DFT results

Q: What does GGA-PBE give for the (0001) surface of CsAu4Sn4 (P3m1) (another cut)?
A: The γ_surf is 0.37 J m-2.

Q: What does PBEsol give for Si: silicon with 1 B and 2 O added, and 2 Si removed, in charge state −1, structure 98fe22?
A: The relative energy (starting structure = 0) is -0.78 eV.

Q: What does r2SCAN meta-GGA give for GdNi (Cmcm)?
A: The average volume per atom is 20.4 Å^3/atom.
When it is measured, the volume is 20.62 Å³/atom (diffraction).

Task: estimate the HSE (33% exact exchange) result for sodium-doped SnS with a dopant concentration of 10^18.7 cm⁻³, annealed at 250 °C after growth at 370 °C, an anion share of 1 and a hydrogen partial pressure of 10^0 bar (remark: hydrogen from H2 or its compound with the anion, whichever gives it the lower chemical potential).
Answer: acceptor ionisation energy 0.00140 eV